First-principles data

Al3P2As (space group P3m1, trigonal), (0001) in-plane biaxial strain of -0.8% by GW (G0W0 from LDA) → theoretical band gap 1.76 eV
Y2Pt2SiTe (space group R3m) by DFT (PBEsol) → theoretical band gap 0.00 eV
MnMgTe2 (space group P-4m2, tetragonal) by r2SCAN meta-GGA → theoretical band gap 2.52 eV
LaMg7 (space group P4/mmm, tetragonal), under biaxial strain of +2% in the (001) plane, other dimensions fixed by SevenNet-l3i5 (machine-learned potential) → lowest ω_opt(Γ) (< 0 if imaginary) 67.03 1/cm
LiOH (space group P4/nmm), -1.5% uniaxial strain along [100] by PBE+D3(BJ) → E(ε) − E(0) 0.538 meV atom⁻¹, σ_uniaxial (tensile > 0) -1.048 GPa
CuNi (space group Pm-3m, cubic) by MACE-MPA-0 (machine-learned potential) → V/N 11.5 Å3/atom
MgZnO2 (space group P4/mmm), +3% biaxial strain in the (001) plane by DFT (PBE) → static dielectric constant κ 29.9
AlGaO3 (space group R3m, rhombohedral), (0001) in-plane biaxial strain of +1% by PBE+D4 → V/N 10.0 Å3/atom
Nb2TiN3 (space group P-3m1, trigonal), constrained to the HfNb2N3 lattice by DFT-LDA → theoretical band gap 0.00 eV
Mg2RbAsSe (space group I-4m2, tetragonal), under biaxial strain of -1.5% in the (001) plane, other dimensions fixed by DFT (PBEsol) (remark: without LO-TO splitting) → maximum zone-center phonon frequency (no LO-TO splitting) 326 1/cm
CoAl2O4 (space group Fd-3m), +3.6% biaxial strain in the (001) plane, other dimensions held by DFT (PBEsol) (remark: without LO-TO splitting) → maximum zone-center phonon frequency (no LO-TO splitting) 686 1/cm [observed: unstrained CoAl2O4 (Fd-3m): highest zone-centre phonon = 751 cm⁻¹ (powder, Raman)]
GaRe3 (space group Cmcm, orthorhombic) by DFT (PBEsol) → formation energy 0.08 eV/atom
NiPd2Pt (space group Pmm2, orthorhombic) by DFT (PBEsol) → calculated density 14.08 g/cm^3, mean NN distance 2.637 angstrom, length of lattice vector a 2.703 angstrom, cell parameter along the b axis 3.744 angstrom, unit-cell edge length c 5.435 angstrom, average Pt-site bond length (12 nearest neighbors) 2.686 angstrom
BiSbSe2Te, sheet, uniaxial ε = +1% along the shortest lattice translation by DFT (PBEsol) → E_vac − E_CBM 4.82 eV
Ge2Bi2Te5 (space group R3m, rhombohedral), (0001) in-plane biaxial strain of +0.75% by rev-vdW-DF2 → E(ε) − E(0) 0.592 meV atom⁻¹, mean in-plane stress (negative in compression) 0.525 GPa
Al5Cu4Pt (space group C2/m, monoclinic) by PET-OMat-S (machine-learned potential) → arithmetic mean of the Voigt and Reuss shear moduli 62.28 GPa, polycrystalline Young's modulus (Hill) 159.1 GPa
BiMn2SrO6 (space group I4mm, tetragonal), FM ordering by DFT (PBEsol) → V/N 11.4 Å3/atom
GeSi9 (space group I-4, tetragonal) by DFT (PBE) (remark: doubtful) → CBM effective mass 0.27 m_e
MoWRe2Te8 (space group Pm, monoclinic), at 6 GPa by PBE+D3(BJ) → maximum distance from Te to its first-shell neighbors 2.774 angstrom, relative change in volume ΔV/V0 -8.898 %
boron phosphide (BP) (space group P63/mmc, hexagonal) by PBE+D3(BJ) → V/N 15.3 Å3/atom [observed: BP (F-43m): volume = 11.68 Å³/atom (diffraction)]
SnIn3Cu4 (space group Pmm2, orthorhombic), uniaxial strain ε = -1.2% along [001] by r2SCAN meta-GGA (remark: doubtful) → E(ε) − E(0) 0.913 meV atom⁻¹
monoclinic lithium zirconate, (001) in-plane biaxial strain of +1% by DFT (PBE) → V/N 10.5 Å3/atom
w-BN (space group P63mc) by HSE06@PBE → theoretical smallest direct gap 9.912 eV [observed: BN (hexagonal layered, P63/mmc): smallest direct gap = 6.36 eV (film, 300 K, photocurrent excitation spectroscopy)]
YSc4N5 (space group C2/m) by DFT (PBEsol) → arithmetic mean of the Voigt and Reuss shear moduli 151.9 GPa, polycrystalline Young's modulus (Hill) 363.5 GPa, Hill-averaged Poisson ratio 0.197, longitudinal wave speed cL in a polycrystal 9.181 km/s, transverse elastic wave velocity in the polycrystal 5.643 km/s, Debye temperature (elastic) 814.5 K
B2 GaCo, uniaxial strain ε = -2.4% along [110] by AM05 (remark: without LO-TO splitting) → maximum zone-center phonon frequency (no LO-TO splitting) 255 1/cm
TaSi2CGe2 (space group P3m1, trigonal) by DFT (PBE) → DOS near EF (about ±0.2 eV) 0.340 states/eV per atom
In4AsSb2P (space group Pm) by r2SCAN meta-GGA → V/N 31.1 Å3/atom
Zr4S7Se (space group R3m, rhombohedral) by DFT (PBE) → calculated density 3.804 g/cm^3, mean NN distance 2.585 angstrom, length of lattice vector a 7.470 angstrom, unit-cell edge length c 18.11 angstrom, average Zr-site bond length (6 nearest neighbors) 2.593 angstrom
NbW2MoS8 (space group Pmm2) by GFN1-xTB (tight binding) → DOS near EF (about ±0.4 eV) 0.296 states/eV per atom, arithmetic mean of the Voigt and Reuss shear moduli 27.27 GPa, polycrystalline Young's modulus (Hill) 70.47 GPa
Pb2SSe (space group R-3m, rhombohedral), (0001) in-plane biaxial strain of +1.5% by DFT (PBEsol) → E(ε) − E(0) 2.818 meV atom⁻¹, mean in-plane stress (negative in compression) 1.133 GPa
Nb2LiNaO6 (space group R3, rhombohedral), (0001) in-plane biaxial strain of -2% by CHGNet 0.3.0 (machine-learned potential) → V/N 11.7 Å3/atom
ZrO2 (space group Pca21), -0.8% uniaxial strain along [001] by DFT (PBE) → theoretical band gap 3.87 eV [observed: unstrained ZrO2 (P21/c): band gap = 5.5 eV]